DFT results

Crystal	Space group	Case	Functional	Remark	Result	experiment
alpha-quartz SiO2	P3121	(0001) surface	r²SCAN	-	IP 8.70 eV	SiO2 (amorphous): ionisation energy = 9.4 eV
ZrF	Fm-3m	no spin	r²SCAN	-	calculated E_g 0.00 eV	-
AgUF6	P42/mcm	-	r²SCAN	-	formation enthalpy -3.18 eV atom⁻¹	-
tetragonal Cu₂As	P4/nmm	-	r²SCAN	-	formation enthalpy 0.00 eV atom⁻¹	-
tetragonal AgHg₂AlSe₄	I-42m	-	DD-r²SCANH with spin-orbit coupling	-	calculated E_g 0.93 eV	-
orthorhombic BaCu₂Al₃	Cmcm	-	r²SCAN+rVV10, harmonic	-	softest optical mode frequency at the Γ point (r2SCAN, negative for an unstable mode) 91 1/cm; highest Γ-point phonon frequency without LO-TO splitting (r2SCAN) 358 1/cm; min. cell-doubling phonon freq. (r2SCAN, imaginary as negative) 61 1/cm; largest imaginary phonon frequency (r2SCAN, given as negative, 0 if none) 0 1/cm; highest lattice vibrational frequency from the r2SCAN meta-GGA 358 1/cm; ⟨ω_ph⟩ (r2SCAN) 195 1/cm	-
monoclinic Sr₄Al₂O₆(O₂)	P2₁/c	-	r²SCAN	-	mass per unit volume 4.29 g/cc; formation energy with respect to competing phases 106 meV atom⁻¹; cohesion energy 5.52 eV atom⁻¹	-
orthorhombic BaB₄O₇	Pnma	-	r²SCAN	-	calculated E_g 7.20 eV	-
tetragonal Mg₃CdTe₄	P-4m2	vanadium incorporated on the Mg sublattice	the study of a defect in HSE06 (in r²SCAN+rVV10's lattice)	-	donor level below the CBM (HSE06) 1.82 eV; HSE06 depth of the defect's deepest level from the nearer band edge 0.95 eV	-
monoclinic B₁₆Se₁₅S	Cm	-	r²SCAN+D4	-	net magnetization 0.00 μB/atom	-
tetragonal LiInO₂	I4₁/amd	-	r²SCAN	-	modulus of rigidity 61 GPa; E 155 GPa	-
monoclinic Nd₂W₃O₁₂	C2/c	-	r²SCAN	-	hole polaron level above the VBM 2.63 eV; self-trapping energy of the hole polaron 0.887 eV	-
γ-Bi₂MoO₆	-	(110) face	r²SCAN+rVV10	-	electron affinity χ from a semilocal functional 4.16 eV; IE (semilocal DFT) 6.46 eV	-
rhombohedral Mn₂FeTaO₆	R3	-	the RPA on the spins' coupling (on r²SCAN+U's orbitals)	-	E_AFM − E_FM (RPA) -59 meV per magnetic atom	-
orthorhombic AgMg₂AlS₄	Pmn2₁	(110) face	r²SCAN+rVV10	-	IE (semilocal DFT) 6.38 eV; electron affinity χ from a semilocal functional 3.23 eV	-
hexagonal Zr₃Cu₄Ge₂	P-62m	(20-21) face	r²SCAN	-	work function 4.01 eV	-
Sn3S	Pmm2	-	r²SCAN+rVV10	-	mass per unit volume 6.07 g/cc; formation energy with respect to competing phases 106 meV atom⁻¹; cohesion energy 3.49 eV atom⁻¹; DOS at the Fermi level 0.34 per eV per atom	-
cubic ZrRuSb	F-43m	(100) face	r²SCAN	-	work function 3.60 eV	-
Cu2ZnSiTe4	I-4	-	r²SCAN+rVV10	no self-trapped carrier was found	self-trapping energy of the hole polaron 0.00 eV	-
hexagonal SrYNi₂P₂	P6₃/mmc	-	r²SCAN	-	compression modulus 104 GPa	-
trigonal LaCuSe₂	P3m1	elements: metals	r²SCAN	-	lowest energy change on exchanging the positions of two dissimilar atoms 0.61 eV	-
tetragonal Ni₄AuAl₃	P4/mmm	-	r²SCAN	-	average volume per atom 12.3 A^3/atom	-
orthorhombic RhCuAl₂	Cmme	-	r²SCAN	-	average volume per atom 13.2 A^3/atom	-
rhombohedral La₄Ti₃O₁₂	R-3	-	HSE	-	calculated smallest direct band-gap energy E_g,dir 4.65 eV; mass per unit volume 6.37 g/cc; formation energy with respect to competing phases 28 meV atom⁻¹	band gap = 3.9 eV (powder, diffuse reflectance)